{"formula": "In2Sc3N5(110)", "sg": "I4/mmm", "case": "6.8 Å film", "xc": "LDA", "calculated min. direct gap [eV]": 0.844}
{"formula": "InCa2", "sg": "Pnma", "xc": "PBEsol", "unit-cell parameter a [Å]": 7.092, "cell length b [Å]": 5.317, "unit-cell parameter c [Å]": 9.839, "density [g/cm^3]": 3.491, "average nearest-neighbor distance [Å]": 3.247, "closest atom–atom distance [Å]": 3.196, "measured": "a = 7.275, b = 5.371, c = 9.99 Å (diffraction, on the paper's own axes)"}
{"formula": "Mo3ReS8", "sg": "Pmm2", "case": "V substituting for Mo (site 1 of 3), 1 in 6", "xc": "PBE+D3(BJ)", "unit-cell parameter a [Å]": 3.153, "cell length b [Å]": 11.81, "unit-cell parameter c [Å]": 5.425, "mean distance between the dopant and its 6 nearest neighbours [Å]": 2.344, "per-atom volume change ΔV/V0 [%]": -2.015}
{"formula": "BiSbSeTe2", "sg": "R3m", "xc": "PET-OMat-S+D3(BJ) (machine-learned potential)", "C44 [GPa]": 24.65}
{"formula": "Pb6SeSTe4", "sg": "Cmmm", "xc": "TPSS", "remark": "doubtful: the gap is so narrow that the bands may be inverted", "effective mass of electrons [m_0]": 0.16}
{"formula": "PtTe", "sg": "R-3m", "xc": "PBE+D3(BJ)", "density of states within about 0.2 eV of the Fermi energy [states/eV per atom]": 0.480, "⟨vF⟩ [10⁵ m/s]": 8.220}
{"formula": "Ga2TeSe", "sg": "P3m1", "case": "sheet, 2 layers", "xc": "LDA", "remark": "doubtful", "electron affinity (EA) [eV]": 4.8}
{"formula": "BiInAsSb", "sg": "R3m", "case": "(11-20) surface, 8.2 Å film", "xc": "PBEsol", "vacuum work function [eV]": 4.1}